formula & symmetry & system & theory & remark & volume per atom [Å^3/atom] & lab value \\
\hline
ZrTeClI & R3m & - & DFT (LDA) & - & 28 & - \\
YbCu2 & Fd-3m & - & PET-OMat-S (machine-learned potential) & - & 16 & YbCu2 (Imma): volume 18.22 Å³/atom (diffraction) \\
Ru$_{6}$WMoGe$_{8}$ & R3 & - & DFT (PBEsol) & - & 14 & - \\
Ti6MnSb2 & P-62m & - & DFT (PBEsol) & - & 17 & - \\
K2NaUI6 & Fm-3m & - & SevenNet-0 (machine-learned potential) & - & 47 & - \\
Ru$_{2}$LaAsP & I4mm & - & DFT (PBEsol) & - & 18 & - \\
W$_{2}$B & I4/mcm & - & MACE-MPA-0 (machine-learned potential) & - & 12 & volume 12.26 Å³/atom (diffraction) \\
Si$_{5}$Ge$_{3}$Sn$_{2}$ & Cm & - & GFN1-xTB (tight binding) & - & 24 & - \\
MoO$_{3}$ & P6/mmm & - & SCAN+rVV10 & - & 11 & MoO3 (Pnma): volume 12.69 Å³/atom (diffraction) \\
Ni$_{2}$Co$_{4}$Fe & R3m & - & DFT (PBEsol) & - & 10 & - \\
CaLa3Pd2Si2 & P1 & - & SevenNet-l3i5 (machine-learned potential) & - & 26 & - \\
C$_{10}$H$_{18}$Br$_{2}$N$_{4}$S$_{2}$Sn & P-1 & uniaxial [010] strain of +1.2% & r2SCAN+D3(BJ) & doubtful: the cells may differ in a second way, such as a distortion that only some of them made, so their differences needn't come from the stated change & 11 & unstrained C10H18Br2N4S2Sn (P-1): volume 11.75 Å³/atom (293 K, diffraction) \\
Mo$_{3}$Ta$_{5}$N$_{8}$ & Amm2 & - & DFT (PBEsol) & - & 10 & - \\
Ru$_{2}$MoNb$_{3}$ & P4/mmm & - & DFT (r2SCAN) & - & 16 & - \\
BiSr$_{3}$O$_{6}$ & R-3 & uniaxial [0001] strain of -1% & DFT (PBEsol) & - & 16 & - \\
AlIn$_{2}$YN$_{4}$ & I4/mmm & - & DFT (r2SCAN) & - & 12 & - \\